GGA-PBEsol run on alpha-PbO2-type SnO2, ε_biax = -4.5% in the (100) plane finished: optical absorption threshold at 10 per micron = 3.599 eV, reflectance (589 nm) = 15.67 %, refractive index n (λ = 589 nm) = 2.303, optical constant k at λ = 589 nm = 0.115, refractive index n (λ = 193 nm) = 2.208, optical constant k at λ = 193 nm = 0.780 [observed: unstrained SnO2 (rutile, P42/mnm): refractive index = 1.9968 (tetragonal)]
r2SCAN meta-GGA run on MnCo2Pt8 [C2/m] (remark: doubtful: it includes the strain energy of another functional's geometry) finished: formation enthalpy = -0.2 eV/atom
SevenNet-l3i5 (machine-learned potential) run on AuCoTi6 [I4/mmm] (remark: doubtful: it relaxed to a cell whose proportions differ from the given one's by over 8%) finished: V/N = 16 Å3/atom
rigid-ion Morse (force field) run on ZnBa2O3 [Immm], uniaxial strain ∥ [100]: +2% (remark: doubtful: it relaxed to a cell whose proportions differ from the given one's by over 8%) finished: V/N = 18 Å3/atom [observed: unstrained ZnBa2O3 (C2/c): volume = 17.36 Å³/atom (diffraction)]